| formula | space group | case | functional | remark | result | observed |
|---|---|---|---|---|---|---|
| Fe5Co2 | Fmmm | +2.4% biaxial strain in the (001) plane, other dimensions held | EAM (force field) | - | strain-induced change in total energy 16.50 meV atom⁻¹; mean in-plane stress σ∥ (positive = tensile) 9.013 GPa | - |
| ordered HfSe₁.₂₅Te₀.₇₅ | #8 | ordering with Cm symmetry, 54% of pairs unlike | SevenNet-l3i5 (machine-learned potential) | doubtful: it includes the strain energy of another functional's geometry | ΔEf -1.13 eV atom⁻¹ | - |
| ordered In₀.₅Sc₀.₅N | #123 | - | SCAN | - | electron effective mass 0.13 m_0 | - |
| MgSO | #146 | - | HSE06@PBE | - | calculated minimum direct band gap 3.360 eV | - |
| AlN | #194 | - | HSE06 hybrid DFT | - | calculated minimum direct band gap 3.904 eV | AlN (F-43m): smallest direct gap 5.93 eV (film, spectroscopic ellipsometry) |
| NiAs-type MnTe | - | spin-unpolarized | DFT (PBE) | doubtful | energy relative to the FM-initialized state 491.5 meV per Mn atom | - |
| zincblende AlAs | - | - | MACE-MPA-0+D3(BJ) (machine-learned potential) | - | average volume per atom 22.8 Å³/atom | volume 22.67 Å³/atom (diffraction) |
| ordered Hf₀.₂₅Zr₀.₂₅Ti₀.₅O₂ | #21 | under uniaxial strain of +2% in the [010] direction | PET-OMat-S (machine-learned potential) | - | average volume per atom 13.1 Å³/atom | - |
| SrPbHf₂O₆ | #38 | under uniaxial strain of -2.4% in the [010] direction | GW (G₀W₀@PBE) | - | calculated band-gap energy 4.49 eV | - |
| TaW₂ReSe₈ | #25 | under uniaxial strain of +0.8% in the [001] direction | PBE+D3(BJ) | - | lattice parameter a 3.322 Å; b lattice parameter 12.45 Å; length of lattice vector c 5.776 Å; calculated density 9.502 g/cm³; mean NN distance 2.536 Å; minimum first-shell distance around Se 2.516 Å | - |
| orthorhombic LaInO₃ | - | under uniaxial strain of -1.5% in the [010] direction | HSE06@PBE | - | calculated band-gap energy 4.09 eV | - |
| Ga4NAs3 | R3m | - | DFT (PBEsol) | - | N(E) within ~0.2 eV of EF 0.080 states/eV per atom | - |
| hcp Cu | - | - | DFT (PBEsol) | - | average volume per atom 11.4 Å³/atom | Cu (Fm-3m): volume 11.50 Å³/atom (diffraction) |
| TaSe₂ | - | free-standing 2D crystal, uniaxial Δa/a0 = -1.5%, with a the shortest lattice vector | DFT-LDA | - | N(E) within ~0.2 eV of EF 0.795 states/eV per atom; strain-induced change in total energy 2.486 meV atom⁻¹; uniaxial stress as force per unit width (positive for tension) -1.502 N/m | - |
| Ni₃AgCu₂Bi₂ | #25 | - | DFT (PBE) | - | calculated density 10.57 g/cm³; mean NN distance 2.630 Å; lattice parameter a 4.240 Å; b lattice parameter 5.946 Å; length of lattice vector c 5.168 Å; average Bi-site bond length (12 nearest neighbors) 2.918 Å | - |
| GeSb₂SeTe₃ | - | free-standing 2D crystal, +3.6% in-plane uniaxial strain perpendicular to the shortest lattice vector | DFT (PBE) | - | calculated minimum direct band gap 0.581 eV | - |